Computed values

## tetragonal LiFeP (P4/nmm, No. 129), -1.5% uniaxial deformation along [001]
r2SCAN meta-GGA results
lattice parameter a: 3.682 angstrom
unit cell dimension c: 5.755 angstrom
calculated density: 3.991 g cm⁻³
mean nearest-neighbour distance: 2.318 angstrom
d_min(Li–first shell): 2.583 angstrom
first-shell Li bond distance (max.): 2.728 angstrom
observed: unstrained LiFeP (tetragonal 111-type, P4/nmm): a = 3.698 Å (300 K, powder XRD)